Crystal; Symmetry; Case; Method; Remark; Result; measured
cubic V6PdSb; Pm-3; -; MACE-MPA-0 (machine-learned potential); -; energy of formation -0.11 eV/atom; -
Pb3Sn3Se2Te4; C2/m; -; mBEEF; doubtful; mean electron mass 0.14 m_e; -
rhombohedral Ag3TaS3Se; R3m; -; PET-OMat-S (machine-learned potential); -; "shear modulus (Hill average) 10.70 GPa; Young's modulus (Hill average) 27.65 GPa; elastic constant C11 36.89 GPa; elastic constant C12 14.50 GPa; elastic constant C13 17.00 GPa; elastic constant C33 29.31 GPa"; -
delta-YH2; -; -; DFT-PBEsol; -; "density of states within about 0.4 eV of the Fermi level 0.227 states/eV per atom; Drude plasma energy (mean over directions) 4.638 eV; resistivity times mean free path, ρλ (mean over directions) 14.81 10⁻¹⁶ Ω m²"; YH2 (Fm-3m): plasma energy = 4.45 eV (film, ellipsometry)
hexagonal MgZnI2; P63/mmc; -; WC; -; hole mass (harmonic mean over directions) 1.126 m_e; -
YZnNS; R-3m; -; r2SCAN+D3(BJ); -; energy of formation -1.11 eV/atom; -
orthorhombic HgCd3O4; Pmmm; -1.5% [010] uniaxial strain; DFT-r2SCAN; -; "lattice constant a 3.381 Å; lattice constant b 4.650 Å; lattice constant c 6.782 Å; density 9.372 g/cm³; mean distance to the nearest neighbour 2.326 Å; shortest distance from Hg to its first shell of neighbours 2.325 Å"; -
cubic W2ZnO4; Fd-3m; -2.25% biaxial (111) strain at constant perpendicular cell length; HISS; -; calculated band gap 0.00 eV; -
monoclinic Cu2CdSnS2Se2; C2; (001) plane strained biaxially by +1.5%; DFT-HSE06; -; "calculated smallest direct gap 0.886 eV; energy relative to the unstrained cell 2.694 meV/atom; mean in-plane stress, positive in tension 1.240 GPa"; -
monoclinic Sn7Ge; Cm; -; SOGGA; -; density of states within about 0.2 eV of the Fermi level 0.086 states/eV per atom; -
tetragonal Mg2Y3Li; P4/mmm; -; rMS-RPBEl; -; calculated band gap 0.00 eV; -
TiPtPd2; Cmcm; on the lattice of TiPtNi2; DFT-r2SCAN; -; calculated band gap 0.00 eV; -
CsAuSe3; C2/c; +2.4% shear strain between [001] and [010]; DFT-r2SCAN; without LO-TO splitting; top optical phonon 237 cm-1; unstrained CsAuSe3 (C2/c): highest zone-centre phonon = 243 cm⁻¹ (powder, far-IR absorption)
Cu2Sn; Fm-3m; -; r2SCAN-L; -; "density of states within about 0.2 eV of the Fermi level 0.394 states/eV per atom; mean Fermi velocity 10.80 10⁵ m/s"; -
monoclinic Na2CrOCl5; Cm; -; DFT-r2SCAN; -; largest spin moment on one atom 0.977 μB; -
kesterite Cu2ZnGeTe4; -; (001) plane strained biaxially by -1.5%; DFT-r2SCAN; -; volume 26.8 Å³/atom; -